{"compound": "Ti4ON3", "space_group": "Pm-3m, No. 221", "method": "DFT (r2SCAN)", "volumetric mass density [g cm⁻³]": 5.44, "cohesive energy of the solid [eV per atom]": 6.59, "DOS at EF [per eV per atom]": 0.47}
{"compound": "Ga2GeO5", "space_group": "C2/c", "method": "Boltzmann equation in r²SCAN", "BTE-calculated mean phonon thermal conductivity κph at 300 K using the r²SCAN functional [W/m·K]": 7.26}
{"compound": "MgPd2In", "space_group": "Fm-3m", "method": "r²SCAN, for the best-conducting or the mean polarisation", "ħω_p of the lowest plasmon (most conductive polarisation or polarisation average) [eV]": 12.30}
{"compound": "BaGaSnH", "space_group": "P3m1, No. 156", "method": "r²SCAN+rVV10", "volumetric mass density [g cm⁻³]": 5.65, "E_hull (compound itself excluded from the hull) [meV per atom]": 41, "cohesive energy of the solid [eV per atom]": 3.37}
{"compound": "Rb2CdSnTe4", "space_group": "I-42m, No. 121", "method": "r²SCAN+rVV10", "volumetric mass density [g cm⁻³]": 5.28, "E_hull (compound itself excluded from the hull) [meV per atom]": -34, "cohesive energy of the solid [eV per atom]": 2.86}
{"compound": "PbBi2O6", "space_group": "P-31m", "method": "r²SCAN+rVV10", "magnetic moment per atom [μB/atom]": 0.00}
{"compound": "LiAlF4", "space_group": "P21/c, No. 14", "method": "DFT (PBEsol)", "calculated electronic band gap [eV]": 7.57}
{"compound": "AgRh(CO3)2", "space_group": "R-3c, No. 167", "method": "r²SCAN+D4", "ΔEf [eV per atom]": -1.13}
{"compound": "Ba3Al2Si2", "space_group": "Immm, No. 71", "method": "DFT (r2SCAN)", "phonon-limited resistivity along the most conductive direction at 300 K [micro-ohm cm]": 42.58, "ratio of the largest to the smallest principal resistivity": 22.83, "r2SCAN electron-phonon resistivity at 77 K in the Ziman approximation [micro-ohm cm]": 14.64, "phonon-limited (1/ρ)(dρ/dT) at T = 300 K from r2SCAN [% per K]": 0.362, "Drude relaxation time at 300 K (r2SCAN) [fs]": 12.3, "r2SCAN plasma frequency [eV]": 2.13}
{"compound": "TlInSe2", "space_group": "R-3m", "method": "DFT (r2SCAN)", "electronic contribution to the dielectric constant": 10.80, "wavenumber of the lowest optical phonon at the Γ point [cm-1]": 40, "highest zone-centre vibrational frequency including the LO shift [cm-1]": 200, "mean Born effective charge Z* of indium [e]": 4.28, "largest principal refractive index": 3.59}
{"compound": "Cs2HgCl4", "space_group": "Pnma, No. 62", "method": "hybrid DFT (HSE06)", "calculated minimum direct band gap [eV]": 4.23}
{"compound": "Sr3Ag2O4Cl2", "space_group": "I4/mmm, No. 139", "method": "DFT (r2SCAN)", "magnetic moment per atom [μB/atom]": 0.00}
{"compound": "BaSi4H2", "space_group": "P-3m1, No. 164", "method": "HSE06+D3", "calculated minimum direct band gap [eV]": 0.77, "volumetric mass density [g cm⁻³]": 3.16}
{"compound": "H2O", "space_group": "I41/amd, No. 141", "method": "r²SCAN+rVV10", "calculated minimum direct band gap [eV]": 6.44, "expt.": "H2O (ice, P63/mmc): optical gap = 7.4 eV (ultraviolet absorption edge)"}
{"compound": "NaSrCu2P2", "space_group": "P-3m1, No. 164", "method": "DFT (r2SCAN)", "ρ(300 K) [micro-ohm cm]": 13.9}
{"compound": "Ba2ZnMoO6", "space_group": "Fm-3m", "system": "gap: HSE06, wavelength: 589, thickness: 500", "method": "r²SCAN with independent particles and HSE06's gap, at 589 nm", "index of refraction at λ = 589 nm (if hν is below the direct bandgap)": 2.34, "refractive-index anisotropy Δn at 589 nm (when below the direct energy gap)": 0.000}
{"compound": "NbS3", "space_group": "P21/m, No. 11", "method": "r²SCAN+rVV10", "volumetric mass density [g cm⁻³]": 4.22, "E_hull (compound itself excluded from the hull) [meV per atom]": 53, "cohesive energy of the solid [eV per atom]": 4.90, "DOS at EF [per eV per atom]": 0.31, "expt.": "NbS3 (distorted ZrSe3 type, P-1): density = 4.143 g/cm³"}
{"compound": "HfGeSe", "space_group": "P4/nmm", "method": "DFT (r2SCAN)", "mean atomic volume [A^3/atom]": 18.8, "expt.": "volume = 18.61 Å³/atom (diffraction)"}
{"compound": "ZnZr(BO3)2", "space_group": "R-3", "method": "DD-r²SCANH with spin-orbit coupling", "calculated electronic band gap [eV]": 7.23}
{"compound": "ErSc3O6", "space_group": "I212121, No. 24", "method": "DFT (r2SCAN)", "mean atomic volume [A^3/atom]": 12.5}
{"compound": "NaNH2", "space_group": "C2/c, No. 15", "method": "r²SCAN+D3", "ΔEf [eV per atom]": -0.44, "expt.": "NaNH2 (Fddd): formation enthalpy = -124 kJ/mol, or -0.321 eV per atom (at 298 K, from a table of selected values)"}
{"compound": "Sr3YbS4", "space_group": "Pm-3m, No. 221", "method": "DFT (r2SCAN)", "volumetric mass density [g cm⁻³]": 4.46, "E_hull (compound itself excluded from the hull) [meV per atom]": 47, "cohesive energy of the solid [eV per atom]": 4.82}
{"compound": "Y2Cu2In", "space_group": "P4/mbm, No. 127", "method": "DFT (r2SCAN)", "magnetic moment per atom [μB/atom]": 0.00}
{"compound": "Th3Rh2SnSb2", "space_group": "P3m1, No. 156", "method": "DFT (r2SCAN)", "calculated electronic band gap [eV]": 0.09}